Simulation summary

Calculations on Mg2PN3 (Cmc21) with r2SCAN yield an atomic volume of 10.7 Å³/atom. Experimentally, Mg2PN3 (Cmc21) has a volume of 10.87 Å³/atom (diffraction).

Calculations on NaHg2GaS4 (I-42m) (+2.25% biaxial strain in the (001) plane) with PBEsol yield an atomic volume of 24.2 Å³/atom.

Calculations on PdCo2PtIn2 (P3m1) with r2SCAN+rVV10 yield an atomic volume of 15.6 Å³/atom.

With r2SCAN, we obtain for ordered LaP0.25Sb0.25As0.5 (No. 65) (-2.25% biaxial strain in the (001) plane) an atomic volume of 29.7 Å³/atom.

Calculations on TiO2-II (Pbcn) with r2SCAN yield an atomic volume of 10.3 Å³/atom. Experimentally, TiO2 (P42/mnm) has a volume of 10.39 Å³/atom (diffraction).

With LDA, we obtain for AgGaS2 (silver gallium sulfide) (No. 156) (+1.5% uniaxial strain along [11-20]) an atomic volume of 17.9 Å³/atom. As measured, unstrained AgGaS2 (I-42d) has a volume of 21.30 Å³/atom (diffraction).

Calculations on Na2SiMoN4 (No. 82) (+4.5% biaxial strain in the (001) plane) with HSE06 yield an atomic volume of 14.1 Å³/atom.

Calculations on Ti3Ni intermetallic (No. 223) with r2SCAN yield an atomic volume of 14.9 Å³/atom.

Calculations on the lanthanum vanadium nickel oxide La2VNiO6 (No. 148) with PET-OMat-S (machine-learned potential) (remark: not the ground state) yield an atomic volume of 12.2 Å³/atom.

Calculations on ordered Ga0.4Al0.6P (No. 8) with r2SCAN yield an atomic volume of 20.4 Å³/atom.

With SevenNet-l3i5 (machine-learned potential), we obtain for PtRhCo8 (P4/m) (+2% biaxial strain in the (001) plane) an atomic volume of 11.7 Å³/atom.

With SevenNet-0 (machine-learned potential), we obtain for CoPt7 (Fm-3m) (-2% biaxial strain in the (001) plane) an atomic volume of 15.1 Å³/atom.

Calculations on Hf6CuGa2 intermetallic (No. 189) with mBEEF yield an atomic volume of 18.8 Å³/atom.

With HSE06, we obtain for Li2HgGeS3Se (No. 1) (P1 order with 67% unlike pairs) an atomic volume of 22.4 Å³/atom.

With PET-MAD-S 1.6 (machine-learned potential), we obtain for Pb3Hg2S3Te2 (I-4m2) an atomic volume of 35.6 Å³/atom.

With r2SCAN+D3(BJ)-ATM, we obtain for C6H4INO2 (No. 2) (at 1.5 GPa) an atomic volume of 11.2 Å³/atom.

Calculations on the barium zirconium lead oxide BaZrPbO5 (No. 15) (-0.5% biaxial strain in the (100) plane) with r2SCAN yield an atomic volume of 16.6 Å³/atom.

Calculations on the lithium selenide LiSe (No. 64) with HSE06 yield an atomic volume of 19.7 Å³/atom.

Calculations on Ti4FeCu3 (P4/mmm) with r2SCAN (remark: doubtful) yield an atomic volume of 14.1 Å³/atom.

With MACE-MPA-0 (machine-learned potential), we obtain for Ga4Al2N3AsP2 (No. 146) (+0.8% biaxial strain in the (0001) plane) an atomic volume of 16.0 Å³/atom.

Calculations on the mercury zinc selenide HgZn6Se7 (No. 160) with r2SCAN yield an atomic volume of 23.6 Å³/atom.

Calculations on PbMoO4 (lead molybdate) (No. 141) with PET-MAD-S 1.6 (machine-learned potential) yield an atomic volume of 17.1 Å³/atom. As measured, PbMoO4 (I41/a) has a volume of 14.88 Å³/atom (diffraction).

With SevenNet-0 (machine-learned potential), we obtain for BAl3As2P2 (No. 6) an atomic volume of 19.4 Å³/atom.

Calculations on Fe4Sb5O13 (P-1) with r2SCAN (remark: not the ground state) yield an atomic volume of 14.6 Å³/atom.

Calculations on TiVRh intermetallic (No. 13) (+3% biaxial strain in the (001) plane) with PBEsol yield an atomic volume of 14.4 Å³/atom.

Calculations on In5AlP5Sb (No. 156) (-1% uniaxial strain along [1-100]) with GFN1-xTB (tight binding) yield an atomic volume of 26.1 Å³/atom.

With HISS, we obtain for Nb3V2W3 intermetallic (No. 71) an atomic volume of 15.9 Å³/atom.

With r2SCAN, we obtain for Cu5Fe intermetallic (No. 65) (remark: doubtful: two programs disagree under PBEsol) an atomic volume of 11.7 Å³/atom.

Calculations on CH5NSe2 (No. 7) (at 4 GPa) with rVV10 yield an atomic volume of 11.9 Å³/atom.

Calculations on the strontium calcium bromide Sr2CaBr6 (No. 12) with rev-vdW-DF2 yield an atomic volume of 33.8 Å³/atom.

With PET-OMat-S (machine-learned potential), we obtain for Ca2PdPt5Al4 (Cmmm) an atomic volume of 18.0 Å³/atom.

With PBEsol, we obtain for Ba2CoB2O6 (No. 166) (+3.6% biaxial strain in the (0001) plane) an atomic volume of 12.6 Å³/atom.